Computed values

[r2SCAN] Sm2SCl4 (space group C2/c): optical dielectric constant = 4.24, ε0 − ε∞ = 7.60, optical refractive index = 2.06, birefringence magnitude = 0.075, optical reflectivity at photon energies below Eg = 0.120, electronic polarisability = 21.2 Å³ per formula unit
[HSE06] Au2 Ba1 S4 Sn1 (space group #20): optical dielectric constant = 6.36, optical refractive index = 2.52, birefringence magnitude = 0.357, optical reflectivity at photon energies below Eg = 0.187, electronic polarisability = 30.9 Å³ per formula unit
[HSE06] KSi2BO6 (space group P212121): optical dielectric constant = 2.41, optical refractive index = 1.55, birefringence magnitude = 0.001, optical reflectivity at photon energies below Eg = 0.047, electronic polarisability = 9.33 Å³ per formula unit; vs measured: refractive index 1.564 (at 589 nm, greatest principal value, immersion)
[r²SCAN and r²SCAN+rVV10] Tl2PbZrS4 (space group C2/c): optical dielectric constant = 9.38, ε0 − ε∞ = 25.5, optical refractive index = 3.06, birefringence magnitude = 0.090, optical reflectivity at photon energies below Eg = 0.258, electronic polarisability = 35.7 Å³ per formula unit
[r²SCAN+U and HSE06] K2 O8 V3 (space group #100): optical dielectric constant = 3.15, ε0 − ε∞ = 5.61, optical refractive index = 1.77, birefringence magnitude = 0.215, optical reflectivity at photon energies below Eg = 0.078, electronic polarisability = 20.7 Å³ per formula unit
[r2SCAN] Na3SiO3(OH)·H2O (space group #14): optical dielectric constant = 2.33, ε0 − ε∞ = 3.38, optical refractive index = 1.53, birefringence magnitude = 0.036, optical reflectivity at photon energies below Eg = 0.043, electronic polarisability = 9.11 Å³ per formula unit
[HSE06] CrSbF4 (space group Pmn21): optical dielectric constant = 4.07, optical refractive index = 2.02, birefringence magnitude = 0.511, optical reflectivity at photon energies below Eg = 0.114, electronic polarisability = 12.3 Å³ per formula unit
[r²SCAN+U and HSE06] Ba2MnO4 (space group I4/mmm): optical dielectric constant = 5.44, optical refractive index = 2.33, birefringence magnitude = 0.193, optical reflectivity at photon energies below Eg = 0.160, electronic polarisability = 14.6 Å³ per formula unit, wavenumber of the highest-lying longitudinal polar phonon = 615 cm⁻¹